crystal & symmetry & case & functional & remark & volume [Å³ per atom] & experimental value \\
\hline
niobium selenide Nb$_3$Se & Pm$\bar{3}$n & - & LDA & - & 16.2 & - \\
Mg2 O4 Si1 & Fd$\bar{3}$m & +3% equibiaxial strain in (110) & rigid-ion Morse (force field) & - & 10.1 & unstrained Mg2 O4 Si1 (Fd-3m): volume = 9.36 Å³/atom (diffraction) \\
Ag1 Al1 Si1 Te4 & I$\bar{4}$ & - & PBEsol & - & 29.5 & - \\
HgSnBiSb & I212121 & - & AM05 & - & 36.4 & - \\
intermetallic TiIr & Cmcm & - & AM05 & - & 14.5 & TiIr (P4/mmm): volume = 15.21 Å³/atom (diffraction) \\
intermetallic BaZn$_3$In & I4mm & - & r²SCAN & - & 23.9 & - \\
CoPt2NiSi2 & R3m & - & r2SCAN+rVV10 & - & 13.5 & - \\
intermetallic Ba$_{10}$LaMg & I4/mmm & - & HSE06 & doubtful: it relaxed to a cell whose proportions differ from the given one's by over 8% & 60.5 & - \\
ZrGe4SiN8 & R3m & - & r²SCAN & - & 10.4 & - \\
intermetallic Hf$_3$NbSn$_2$ & Amm2 & - & TM & - & 20.5 & - \\
tungsten oxide WO$_3$ & P$\bar{4}$2$_1$m & - & AM05 & - & 14.0 & WO3 (P21/c): volume = 13.22 Å³/atom (diffraction) \\
palladium gallium oxide PdGaO$_2$ & R$\bar{3}$m & - & HSE12 & - & 11.2 & - \\